Task: estimate the GGA-PBEsol result for Mg$_{4}$In$_{4}$Ge [Cm].
Answer: density of states N(E) averaged over approximately E$_{F}$ ± 0.2 eV 0.418 states/eV per atom

Q: What does GGA-PBEsol give for Ge$_{4}$Si$_{3}$C [R3m]?
A: The density of states N(E) averaged over approximately E$_{F}$ ± 0.2 eV is 0.060 states/eV per atom.

Task: estimate the GGA-PBEsol result for Cs₃KRb₂Te₆ [Imm2].
Answer: V/N 49.4 Å³ per atom

Task: estimate the HSE result for ThTeF$_{2}$ [Pmmn].
Answer: calculated bandgap 2.13 eV

Task: estimate the SCAN result for PtNiAl$_{2}$ [I-4m2].
Answer: density of states N(E) averaged over approximately E$_{F}$ ± 0.2 eV 0.225 states/eV per atom and mean Fermi velocity ⟨v$_{F}$⟩ 8.193 10⁵ m/s

Q: What does r²SCAN+D3(BJ) give for C$_{22}$H$_{10}$Cl$_{4}$N$_{2}$ [P-1] (pressurized to 1 GPa)?
A: The unit-cell edge length a is 6.978 Å, the b-axis lattice constant is 8.374 Å, the c-axis lattice parameter is 8.568 Å, the density ρ is 1.715 g/cm^3, the average nearest-neighbor distance is 1.238 Å and the shortest bond length from H to its first coordination sphere is 1.082 Å.

Task: estimate the optB86b-vdW result for Co$_{7}$Sn [Fm-3m] (remark: doubtful: it includes the strain energy of another functional's geometry).
Answer: formation energy from the elements 0.13 eV/atom

Task: estimate the PET-OMat-S (machine-learned potential) result for lithium cobalt oxide [#194].
Answer: V/N 8.3 Å³ per atom
As measured, LiCoO2 (R-3m) has a volume of 8.04 Å³/atom (298 K, diffraction).

Q: What does LDA give for LiZrPdAl [P-43m]?
A: The density of states N(E) averaged over approximately E$_{F}$ ± 0.4 eV is 0.311 states/eV per atom.

Q: What does MACE-MPA-0+D3(BJ) (machine-learned potential) give for epsilon-InSe [P-6m2] (uniaxial [11-20] strain of +3.6%)?
A: The V/N is 30.6 Å³ per atom.

Q: What does GGA-PBEsol give for Y$_{3}$PdAg$_{2}$ [P4/mmm]?
A: The V/N is 22.2 Å³ per atom.

Task: estimate the rigid-ion Morse (force field) result for TiSn$_{3}$O$_{8}$ [Immm] (ε$_{biax}$ = -1% in the (001) plane).
Answer: V/N 11.4 Å³ per atom

Task: estimate the GGA-PBEsol result for GaVS$_{4}$ [Pnc2].
Answer: V/N 17.2 Å³ per atom

Q: What does evGW@r²SCAN give for Sr$_{3}$ZrTi$_{2}$O$_{9}$ [Cmmm] (pressurized to 6 GPa)?
A: The calculated bandgap is 4.77 eV.

Task: estimate the HSE result for YZnSn [P63/mmc] (remark: doubtful: it includes the strain energy of another functional's geometry).
Answer: formation energy from the elements -0.61 eV/atom

Task: estimate the r²SCAN result for Mg$_{2}$AuInS$_{4}$ [I-42m].
Answer: formation energy from the elements -1.03 eV/atom

Task: estimate the optB88-vdW result for tetragonal bilayer Ruddlesden–Popper La$_{3}$Ni$_{2}$O$_{7}$ (remark: doubtful: it includes the strain energy of another functional's geometry).
Answer: formation energy from the elements -2.78 eV/atom

Task: estimate the GFN1-xTB (tight binding) result for PbTe [P63/mmc] (+2% uniaxial strain along [0001]).
Answer: elastic strain energy 2.224 meV per atom and uniaxial stress σ (positive in tension) 1.231 GPa

Q: What does r²SCAN give for AgCu$_{3}$Zn$_{4}$ [P4/mmm] (uniaxial [001] strain of +1.5%)?
A: The calculated bandgap is 0.00 eV.

Q: What does GGA-PBEsol give for ordered Hf$_{0.5}$Ti$_{0.5}$Si$_{2}$ [F222] (ε$_{biax}$ = +1.2% in the (001) plane)?
A: The density of states N(E) averaged over approximately E$_{F}$ ± 0.2 eV is 0.349 states/eV per atom and the average in-plane stress (tensile positive) is 3.736 GPa.

Task: estimate the GFN1-xTB (tight binding) result for Ag$_{7}$Ga [Fmmm].
Answer: V/N 18.6 Å³ per atom

Q: What does r²SCAN give for Ta2VS2Se4 [P3m1]?
A: The net magnetic moment μ is 0.29 Bohr magnetons per atom.

Task: estimate the rev-vdW-DF2 result for ZrBr$_{2}$Cl [Amm2].
Answer: V/N 29.2 Å³ per atom

Task: estimate the r²SCAN result for Au$_{2}$CuSn [R3m].
Answer: unit-cell edge length a 4.345 Å, c-axis lattice parameter 13.88 Å, density ρ 12.64 g/cm^3 and average nearest-neighbor distance 2.638 Å